Computed values

Compound, Symmetry, System, lab value, Method, Result
AlBP₂, R3m, -, -, PET-OMAD-S (machine-learned potential), C44 59.64 GPa; Poisson's ratio (Voigt–Reuss–Hill average) 0.247; empirically estimated Vickers hardness 9.564 GPa; longitudinal sound velocity vl (polycrystalline) 8.479 km/s; aggregate shear-wave velocity VS 4.913 km/s; Debye temperature from elastic wave velocities 647.2 K
AlNbRu₂, P4/mmm, -, -, SevenNet-0 (machine-learned potential), C44 55.60 GPa; Poisson's ratio (Voigt–Reuss–Hill average) 0.394; longitudinal sound velocity vl (polycrystalline) 5.648 km/s; aggregate shear-wave velocity VS 2.359 km/s; Debye temperature from elastic wave velocities 323.6 K
alpha-AlH₃, -, at p = 6 GPa, -, PET-OMAD-S (machine-learned potential), C44 60.58 GPa; Poisson's ratio (Voigt–Reuss–Hill average) 0.189; longitudinal sound velocity vl (polycrystalline) 8.514 km/s; aggregate shear-wave velocity VS 5.271 km/s; Debye temperature from elastic wave velocities 901.5 K
half-Heusler BiMgNi, -, -, -, DFT (PBEsol), C44 36.85 GPa; Poisson's ratio (Voigt–Reuss–Hill average) 0.281; longitudinal sound velocity vl (polycrystalline) 3.955 km/s; aggregate shear-wave velocity VS 2.181 km/s; Debye temperature from elastic wave velocities 268.2 K
fluorite-type AuGa₂, -, -, -, DFT (PBEsol), "C44 26.04 GPa; Drude ħω_p (rms average over x, y and z) 7.641 eV; ρ × λ (directional average) 10.23 10⁻¹⁶ Ω m²; Poisson's ratio (Voigt–Reuss–Hill average) 0.399; longitudinal sound velocity vl (polycrystalline) 3.356 km/s; aggregate shear-wave velocity VS 1.374 km/s"
sphalerite TeZn, -, at p = 1 GPa, "TeZn (F-43m): Debye temperature = 225 K (from low-temperature elastic constants, on a single crystal); TeZn (F-43m) at ambient pressure: C44 = 31.2 GPa (300 K), Poisson's ratio = 0.3, longitudinal speed of sound = 3.8 km/s (298 K)", DFT (PBEsol), C44 33.13 GPa; Poisson's ratio (Voigt–Reuss–Hill average) 0.307; longitudinal sound velocity vl (polycrystalline) 3.885 km/s; aggregate shear-wave velocity VS 2.049 km/s; Debye temperature from elastic wave velocities 226.2 K
C₃NbTaV, I4mm, -, -, MACE-MPA-0 (machine-learned potential), C44 153.6 GPa; Poisson's ratio (Voigt–Reuss–Hill average) 0.249; longitudinal sound velocity vl (polycrystalline) 7.826 km/s; aggregate shear-wave velocity VS 4.522 km/s; Debye temperature from elastic wave velocities 678.4 K
B2 AgMg, -, -, "C44 = 47.55 GPa (beta', single crystal, 300 K)", DFT (PBE), C44 48.95 GPa; Poisson's ratio (Voigt–Reuss–Hill average) 0.305; longitudinal sound velocity vl (polycrystalline) 4.159 km/s; aggregate shear-wave velocity VS 2.202 km/s; Debye temperature from elastic wave velocities 277.0 K
Heusler AlPd₂Sc, Fm3̄m, -, -, DFT (PBEsol), C44 58.13 GPa; Poisson's ratio (Voigt–Reuss–Hill average) 0.368; longitudinal sound velocity vl (polycrystalline) 5.180 km/s; aggregate shear-wave velocity VS 2.370 km/s; Debye temperature from elastic wave velocities 317.7 K
CaZn3O4, P-43m, -, -, PBE+D3(BJ), C44 27.57 GPa; Poisson's ratio (Voigt–Reuss–Hill average) 0.416; longitudinal sound velocity vl (polycrystalline) 5.278 km/s; aggregate shear-wave velocity VS 1.999 km/s; Debye temperature from elastic wave velocities 285.7 K
scheelite SrWO4, I41/a, -, -, PET-OMAD-S (machine-learned potential), C44 30.10 GPa; highest Γ-point phonon frequency of the simulation cell 905.8 1/cm; Poisson's ratio (Voigt–Reuss–Hill average) 0.310; longitudinal sound velocity vl (polycrystalline) 4.138 km/s; aggregate shear-wave velocity VS 2.171 km/s; Debye temperature from elastic wave velocities 297.1 K
CNbTa, P3m1, -, -, PET-OMAD-S (machine-learned potential), C44 65.85 GPa; Poisson's ratio (Voigt–Reuss–Hill average) 0.314; longitudinal sound velocity vl (polycrystalline) 5.337 km/s; aggregate shear-wave velocity VS 2.779 km/s; Debye temperature from elastic wave velocities 386.8 K